Computed values

crystal & symmetry & case & theory & result & expt. \\
\hline
rock-salt YS & - & - & r2SCAN & electrical resistivity at 300 K 25.6 micro-ohm cm & - \\
3C-SiC & F4̄3m & +2% [110] uniaxial strain & revPBE+D3(BJ) & atomic volume 10.3 Å^3/atom & unstrained SiC (F-43m): volume 10.35 Å³/atom (diffraction) \\